Computed values

1. NaYS<sub>2</sub> (11-20) surface (R-3m), film 8.0 angstroms in thickness: DFT-PBE computed band gap 2.48 eV; vs experiment: NaYS2 (R-3m): band gap 4.01 eV (doped, band edge in photoluminescence excitation)
2. ordered W<sub>0.5</sub>Mo<sub>0.5</sub>Te<sub>2</sub>, P dopant on a Te site (site 2 of 4) in a sheet, doped with 4.17% phosphorus: optB88-vdW density of states within about 0.4 eV of the Fermi level 0.255 states/eV per atom